Calculated properties

Nb5Te4 (I4/m) by PBEsol+DMFT at 600 K with a fixed double counting => magnetic-ion contribution to the states at the poorer edge of the DMFT gap (0 if there is no gap or a wide band sets it) 0.00 %
Sc₂W₄C₃ (C2/m, monoclinic), nonmagnetic calculation by r2SCAN => formation energy per atom -0.39 eV atom⁻¹
YTiO₃ (Cc, monoclinic) by r²SCAN+U => max. atomic moment 0.66 μ_B, magnetization 0.00 T, FM stabilisation energy against the most favourable competing order -4 meV per magnetic atom; vs experiment: YTiO3 (Pnma): ordered moment 0.753 μB (for Ti, the component along the 7.6 Å axis, at 2 K, by neutron diffraction, on a powder); YTiO3 (orthorhombic GdFeO3-type perovskite, Pnma): saturation moment per atom 0.16 μB (single crystal, magnetometry)
V₂O₅ (C2/c, monoclinic) by r²SCAN+rVV10 => formation energy per atom -2.46 eV atom⁻¹; vs experiment: V2O5 (Pmmn): formation enthalpy -370.6 kcal/mol (298.15 K)
Ni₂Sb₂Se₅ (P3̄m1, trigonal) by r²SCAN+rVV10 => calculated bandgap 0.00 eV
Ti₂NiB₃ (Pmmm, orthorhombic) by derived from the RPA on formation and cohesion (on r²SCAN's orbitals) => RPA heat of formation per unit mass 2.687 kJ/g
AuZn₂Bi (P4/mmm, tetragonal) by r²SCAN+rVV10 => magnetic moment 0.00 μB/atom
Al₂Te₃ (Cc, monoclinic) by r²SCAN+rVV10 => density ρ 4.55 g/cc, cohesive energy (E_coh) 3.52 eV atom⁻¹; vs experiment: Al2Te3 (hexagonal): density 4.5 g/cm³ (298 K); Al2Te3 (phase not stated): cohesive energy 3.36 eV per atom (heats of formation)